Simulation summary

SevenNet-l3i5 (machine-learned potential) predicts that Heusler MnFe2Al in Fm-3m (remark: not the ground state) has a volume of 11.5 Å³ per atom.
MACE-MPA-0 (machine-learned potential) gives TiMo4Cr3N8 in P3m1 (at 2 GPa) a volume of 9.4 Å³ per atom.
PW91 gives CaPtF<sub>6</sub> in R-3, #148 a volume of 16.2 Å³ per atom. Measurements on CaPtF6 (R-3) find a volume of 14.64 Å³/atom (diffraction).
MACE-MPA-0 (machine-learned potential) predicts that Al2ZnSnO6 in P-6m2 has a volume of 11.7 Å³ per atom.
PBEsol predicts that layered perovskite Sr2MoO4 in I4/mmm (+1.2% uniaxial strain along [100]) has a volume of 13.9 Å³ per atom.
PBE gives Hg<sub>6</sub>SSe<sub>5</sub> in P3m1, #156 a volume of 30.2 Å³ per atom.
MEAM (force field) predicts that AlN (external pressure of 12 GPa) has a volume of 10.0 Å³ per atom. Measurements on AlN (P63mc) at ambient pressure find a volume of 10.43 Å³/atom (diffraction).
RPBE gives ordered Ge<sub>0.75</sub>Si<sub>0.25</sub> in P3m1, #156 a volume of 23.5 Å³ per atom.
PET-MAD-S 1.6 (machine-learned potential) gives Sn3As4 in P63/m a volume of 33.0 Å³ per atom.
SevenNet-0 (machine-learned potential) predicts that Mn<sub>3</sub>PtCu<sub>2</sub>Al<sub>6</sub> in P2/m, #10 (external pressure of 4.5 GPa) has a volume of 12.9 Å³ per atom.
PET-OMat-S (machine-learned potential) predicts that Fe3CdSn in R3m (-0.75% biaxial strain in the (0001) plane) has a volume of 15.8 Å³ per atom.
PBEsol predicts that cubic PbTiO<sub>3</sub> in Pm-3m, #221 (relaxed from Pmmm) has a volume of 12.0 Å³ per atom. Experimentally, PbTiO3 (P4mm) has a volume of 12.63 Å³/atom (diffraction).
PBEsol gives ThTi<sub>2</sub>O<sub>6</sub> in C2/c, #15 (under uniaxial strain of +1% in the [010] direction) a volume of 12.0 Å³ per atom. In experiments on unstrained ThTi2O6 (C2/c), the volume is 12.07 Å³/atom (diffraction).
GFN1-xTB (tight binding) gives CuAu-ordered GaAs<sub>0.5</sub>P<sub>0.5</sub> ((001) plane strained biaxially by +2%) a volume of 23.6 Å³ per atom.
GFN1-xTB (tight binding) gives HfTi3O8 in Immm a volume of 9.7 Å³ per atom.
SevenNet-l3i5 (machine-learned potential) predicts that Ta<sub>3</sub>Nb<sub>4</sub>VN<sub>8</sub> in Cm, #8 ((001) plane strained biaxially by -2.4%) has a volume of 10.5 Å³ per atom.
MACE-MPA-0 (machine-learned potential) gives ordered MnSe<sub>0.5</sub>Te<sub>0.5</sub> in P-6m2, #187 a volume of 21.8 Å³ per atom.
PBE predicts that K<sub>2</sub>AgFeF<sub>6</sub> in Fm-3m, #225 (remark: not the ground state) has a volume of 16.5 Å³ per atom.
PET-OMat-S (machine-learned potential) predicts that grattarolaite (Fe3PO7) in R3m (+2.4% biaxial strain in the (0001) plane) (remark: not the ground state) has a volume of 12.4 Å³ per atom. Experiment gives unstrained Fe3PO7 (R3m) a volume of 11.54 Å³/atom (diffraction).
MACE-MPA-0 (machine-learned potential) predicts that CaSrNb<sub>2</sub>O<sub>6</sub> in Pmm2, #25 has a volume of 13.5 Å³ per atom.
r2SCAN predicts that CaCl2 in P42/mnm (at 3 GPa) has a volume of 26.6 Å³ per atom. Experimentally, CaCl2 (Pnnm) at ambient pressure has a volume of 28.09 Å³/atom (diffraction).
PET-OMAD-S (machine-learned potential) gives Cd5Se2Te3 in C2/m a volume of 25.2 Å³ per atom.
PBEsol predicts that DyCeFe<sub>2</sub>Si<sub>2</sub> in P4mm, #99 ((001) plane strained biaxially by -0.5%) has a volume of 17.0 Å³ per atom.
rVV10 gives GeBiSbTe4 in R3m, no. 160 ((0001) in-plane biaxial strain of +1.6%) a volume of 33.1 Å³ per atom.
PET-OMat-S (machine-learned potential) predicts that RuPtGeSi in P2<sub>1</sub>, #4 ((010) plane strained biaxially by +1.5%) has a volume of 14.6 Å³ per atom.
PBE gives RhNi<sub>2</sub>Al<sub>6</sub> in C2/m, #12 (external pressure of 15 GPa) a volume of 14.4 Å³ per atom.
PBE gives Lu<sub>2</sub>V<sub>17</sub>C<sub>3</sub> in R-3m, #166 a volume of 14.1 Å³ per atom.
CHGNet 0.3.0 (machine-learned potential) gives wurtzite BAs in P63mc (-2% biaxial strain in the (0001) plane) a volume of 13.9 Å³ per atom. When unstrained BAs (F-43m) is measured, the volume is 13.63 Å³/atom (diffraction).
PBE predicts that MgAl<sub>2</sub>HfO<sub>6</sub> in P4/mmm, #123 (external pressure of 6 GPa) has a volume of 9.4 Å³ per atom.
PBE gives Cs2PbSnBr6 in P4/mmm (+2.4% uniaxial strain along [100]) a volume of 43.0 Å³ per atom.
MS2 predicts that ThCu<sub>2</sub>H<sub>2</sub> in P6/mmm, #191 has a volume of 11.9 Å³ per atom.
LDA predicts that ZrO2 in P42/nmc (at 6 GPa) has a volume of 10.5 Å³ per atom. Measurements on ZrO2 (P42/nmc) at ambient pressure find a volume of 11.16 Å³/atom (diffraction).